HSE03 run on CdHgTe2 [P3m1], (11-20) surface, 11.5 Å film finished: calculated E_gap = 1.4 eV
HSE03 run on B4 Mn3 [Immm, No. 71] finished: calculated E_gap = 0.0 eV [experimental value: band gap 0 eV (metallic, no gap)]
WC run on MgRuO4 [P21/c] finished: calculated E_gap = 0.0 eV
HISS run on S1 Se3 Sn3 [P2₁/m, No. 11], freestanding sheet, 2 ML finished: calculated E_gap = 0.7 eV
HSE06 run on TiPt3Si6 [P3m1], (11-20) surface, 7.6 Å film finished: calculated E_gap = 0.0 eV
HSE06@PBE run on Ge2SSe [Pmc21] finished: calculated E_gap = 1.3 eV [experimental value: Ge2SSe (alloy, Pnma): band gap 1.28 eV (optical absorption)]
HSE06 run on As2 La3 S1 Sc3 [Cm, No. 8] finished: calculated E_gap = 0.0 eV
evGW0@r2SCAN run on Au2Rh2Ge2Se5S3 [Cm] finished: calculated E_gap = 0.8 eV
HSEsol run on Ti2PdCu2 [P4/nmm], (110) surface, 4.5 Å film finished: calculated E_gap = 0.0 eV
HSE06 run on As2 Na1 Pb2 Rb1 (112̄0) [P3m1, No. 156], thickness t = 6.4 Å finished: calculated E_gap = 0.7 eV
r2SCAN+rVV10 run on Lu2PbCl2 [R-3m], sheet, 2 layers finished: calculated E_gap = 0.0 eV
SOGGA run on P1 Ta1 [I4₁md, No. 109] finished: calculated E_gap = 0.0 eV [experimental value: band gap 0 eV (metallic, no gap)]
LDA run on Mo1 Ta4, thin (001)-oriented layer, around 8 Å thick, {100} surface in the parent cubic setting, substitutional Zr on the outermost Ta sites finished: calculated E_gap = 0.0 eV
r2SCAN+SOC run on Al1 Mo1 (001) [Fd3̄m, No. 227], thickness t = 7.7 Å finished: calculated E_gap = 0.0 eV
LDA run on Hf1 Se2 Te2 Zr1 [Pm, No. 6], freestanding sheet, layer count 1 finished: calculated E_gap = 0.0 eV
r2SCAN+D3(BJ) run on ordered BiSe₀.₅S₁.₅ [Cm, No. 8] finished: calculated E_gap = 1.3 eV
HSE06 run on Ag2 Au6 Zn3 [C2/m, No. 12] finished: calculated E_gap = 0.0 eV
PBEsol run on KAgInCl6 [C2], (100) surface, 10.4 Å film finished: calculated E_gap = 0.0 eV
HSE03 run on hcp Au (112̄0) [P6₃/mmc, No. 194], thickness t = 4.3 Å finished: calculated E_gap = 0.0 eV [experimental value: bulk Au (Fm-3m): band gap 0 eV (a metal, no gap)]
r2SCAN run on Br1 I1 K1 Rb1 (110) [P4/mmm, No. 123], thickness t = 10.4 Å finished: calculated E_gap = 4.7 eV
HISS run on Au3SnSb2 [I4/mmm], (100) surface, 4.0 Å film finished: calculated E_gap = 0.0 eV
WC run on Co1 Ru1 Y2 (110) [Fm3̄m, No. 225], thickness t = 14.1 Å finished: calculated E_gap = 0.0 eV
HSE12s run on Bi1 In3 Sb2 Te9 [Cm, No. 8], freestanding sheet, 2 ML finished: calculated E_gap = 0.5 eV
HSEsol run on As2 S1 Se2 [R3̄m, No. 166] finished: calculated E_gap = 0.9 eV [experimental value: As2 S1 Se2 (amorphous): optical gap 1.62 eV (298 K, photon energy where absorption coefficient is about 8 cm-1, optical transmission)]
HSE06@PBE run on Al2 Ga1 In1 P2 Sb2 [Cm, No. 8] finished: calculated E_gap = 0.6 eV
r2SCAN run on Au1 Ge1 Rh1 S3 Se1 [C2/m, No. 12] finished: calculated E_gap = 0.3 eV
HSE06 run on NiBiSe [P213], (001) surface, 9.2 Å film finished: calculated E_gap = 0.0 eV
HSE06 run on Ta3C2 [R-3m], (11-20) surface, 7.8 Å film finished: calculated E_gap = 0.0 eV
HSE06 run on Al5 Ti1 (010) [C2/m, No. 12], thickness t = 8.5 Å finished: calculated E_gap = 0.0 eV
HSE06 run on Mg1 Rh1 Zn1 (001) [I4/mmm, No. 139], thickness t = 6.8 Å finished: calculated E_gap = 0.0 eV
PBEsol run on TaCo2Ni, (100) film, about 9 Å thick, with Ru for the outermost Co finished: calculated E_gap = 0.0 eV
HSE06 run on ScPdIn2 [Cmcm], (001) surface, 3.6 Å film finished: calculated E_gap = 0.0 eV